Task: estimate the HSE06@PBE result for potassium bismuth hafnium oxide (KBiHf₂O₆) (Pmm2, orthorhombic) (under uniaxial strain of +3% in the [010] direction, other dimensions fixed).
Answer: calculated smallest valence-to-conduction band gap at the same k-point 4.704 eV

Task: estimate the HSE06@PBE result for gallium aluminum nitride (GaAl₂N₃) (P3m1, trigonal) ((10-10) in-plane biaxial strain of +0.75%).
Answer: calculated smallest valence-to-conduction band gap at the same k-point 4.192 eV
Experimentally, GaAl2N3 (alloy, P63mc) has a band gap of 4.87 eV (film, optical transmittance and reflectance).

Task: estimate the PBE result for indium scandium nitride (InSc₂N₃) (P-3m1, trigonal) (biaxially strained by +1.6% in the (0001) plane, cell otherwise fixed).
Answer: calculated smallest valence-to-conduction band gap at the same k-point 2.196 eV

Q: What does LDA give for Ga4TeSe3 (P2/m)?
A: The calculated smallest valence-to-conduction band gap at the same k-point is 0.526 eV.

Task: estimate the WC result for Ge1 Hf1 O8 Si1 Zr1 (I-4m2, tetragonal) (+3% axial strain in the [110] direction).
Answer: calculated smallest valence-to-conduction band gap at the same k-point 4.556 eV

Q: What does LDA (VWN) give for ordered PbS₀.₅Se₀.₅ (P4/nmm, tetragonal) (+0.75% shear deformation between [100] and [001])?
A: The calculated smallest valence-to-conduction band gap at the same k-point is 0.300 eV.
In the lab, unstrained PbS0.5Se0.5 (alloy, Fm-3m) shows a band gap of 0.33 eV (300 K).

Q: What does HSE06+D3(BJ) give for zinc indium aluminum oxide (Zn₃InAlO₆) (R3m, rhombohedral) (+2% axial strain in the [0001] direction)?
A: The calculated smallest valence-to-conduction band gap at the same k-point is 2.989 eV.

Q: What does LDA give for Mg3CdO4 (Pm-3m) (+2% biaxial strain in the (001) plane, other dimensions held)?
A: The calculated smallest valence-to-conduction band gap at the same k-point is 2.709 eV.

Q: What does GW (G₀W₀@PBEsol) give for ordered Sc₀.₇₅Al₀.₂₅N (Pmmm, orthorhombic)?
A: The calculated smallest valence-to-conduction band gap at the same k-point is 1.258 eV.

Task: estimate the r²SCANh result for barium titanium tin oxide (Ba₂TiSnO₆) (Fm-3m, cubic) (biaxially strained by +2.4% in the (001) plane, cell otherwise fixed).
Answer: calculated smallest valence-to-conduction band gap at the same k-point 3.862 eV

Task: estimate the rev-vdW-DF2 result for Mo4SSeTe6 (P3m1) (+1% biaxial strain in the (10-10) plane) (remark: doubtful: the gap is so narrow that the bands may be crossed or inverted).
Answer: calculated smallest valence-to-conduction band gap at the same k-point 0.040 eV

Task: estimate the PBE result for indium aluminum gallium nitride (In₃AlGa₂N₆) (P31m, trigonal).
Answer: calculated smallest valence-to-conduction band gap at the same k-point 0.449 eV

Q: What does LDA give for S1 Te1 W1 (P-6m2, hexagonal) (in the unit cell of ReSTe) (remark: doubtful: the gap is so narrow that the bands may be crossed or inverted)?
A: The calculated smallest valence-to-conduction band gap at the same k-point is 0.251 eV.

Task: estimate the PBEsol result for C4 Cd1 N4 S4 Zn1 (I-4, tetragonal) (+2.4% axial strain in the [001] direction).
Answer: calculated smallest valence-to-conduction band gap at the same k-point 3.721 eV

Q: What does PBEsol give for barium hafnium tin oxide (Ba₃HfSnO₇) (I4mm, tetragonal)?
A: The calculated smallest valence-to-conduction band gap at the same k-point is 3.090 eV.

Q: What does PBE0 give for barium strontium titanium oxide (BaSrTi₂O₆) (P4mm, tetragonal)?
A: The calculated smallest valence-to-conduction band gap at the same k-point is 4.559 eV.
As measured, BaSrTi2O6 (alloy, Pm-3m) has a smallest direct gap of 3.96 eV (film, optical transmittance).

Task: estimate the HSE06@PBE result for yttrium indium aluminum nitride (YInAl₂N₄) (Cm, monoclinic).
Answer: calculated smallest valence-to-conduction band gap at the same k-point 2.854 eV

Task: estimate the PBE result for Cs6OCl4 (R-3c).
Answer: calculated smallest valence-to-conduction band gap at the same k-point 2.291 eV

Q: What does r²SCAN give for Sc2YGaSiO8 (Cm)?
A: The calculated smallest valence-to-conduction band gap at the same k-point is 4.128 eV.

Task: estimate the HSE06 result for strontium calcium titanium oxide (SrCaTi₂O₆) (P4/mmm, tetragonal) (8 GPa).
Answer: calculated smallest valence-to-conduction band gap at the same k-point 3.779 eV

Q: What does HSE06 give for Bi1 In1 O2 S1 (I4mm, tetragonal)?
A: The calculated smallest valence-to-conduction band gap at the same k-point is 1.990 eV.

Task: estimate the GW (G₀W₀@PBE) result for rock salt RbBr (Fm-3m, cubic) (-2% axial strain in the [001] direction).
Answer: calculated smallest valence-to-conduction band gap at the same k-point 6.785 eV
Experimentally, unstrained RbBr (rock salt, Fm-3m) has a band gap of 7.2 eV (mostly low-temperature values).

Task: estimate the PBE0 result for gallium phosphide (GaP) (in the unit cell of InP).
Answer: calculated smallest valence-to-conduction band gap at the same k-point 1.107 eV
In the lab, unstrained GaP (zincblende, F-43m) shows a smallest direct gap of 2.8 eV (Γ15v to Γ1c).

Q: What does r²SCANh give for scandium yttrium aluminum oxide (Sc₂YAlO₆) (R3, rhombohedral)?
A: The calculated smallest valence-to-conduction band gap at the same k-point is 6.033 eV.

Task: estimate the GW (G₀W₀@PBE) result for Al2 As2 Ga1 P1 (P3m1, trigonal) (biaxially strained by -3.6% in the (0001) plane, cell otherwise fixed).
Answer: calculated smallest valence-to-conduction band gap at the same k-point 2.785 eV

Q: What does GW (G₀W₀@PBE) give for ordered Zn₀.₅Hg₀.₅S (P-4m2, tetragonal) (+0.75% axial strain in the [100] direction)?
A: The calculated smallest valence-to-conduction band gap at the same k-point is 1.136 eV.

Task: estimate the PBE+D3(BJ) result for indium gallium aluminum nitride (InGaAlN₃) (P3m1, trigonal).
Answer: calculated smallest valence-to-conduction band gap at the same k-point 1.707 eV

Q: What does PBEsol give for a nanosheet of Cd1 H2 O2?
A: The calculated smallest valence-to-conduction band gap at the same k-point is 2.190 eV.

Q: What does HSE06@PBE give for Ge1 O8 Si2 Sn1 (C2, monoclinic) ((100) in-plane biaxial strain of -2.4%)?
A: The calculated smallest valence-to-conduction band gap at the same k-point is 5.122 eV.

Task: estimate the GW (G₀W₀@PBE) result for H1 Na1 S1 (P2₁/m, monoclinic) (+1.8% shear deformation between [001] and [010]).
Answer: calculated smallest valence-to-conduction band gap at the same k-point 5.309 eV

Task: estimate the GW (G₀W₀@PBE) result for zinc oxide (ZnO) (P6₃/mmc, hexagonal).
Answer: calculated smallest valence-to-conduction band gap at the same k-point 1.745 eV
Experiment gives ZnO (P63mc) a band gap of 3.2 eV (bulk).

Task: estimate the PBEsol result for rubidium tantalum niobium oxide (Rb₂TaNbO₆) (Pmm2, orthorhombic).
Answer: calculated smallest valence-to-conduction band gap at the same k-point 2.208 eV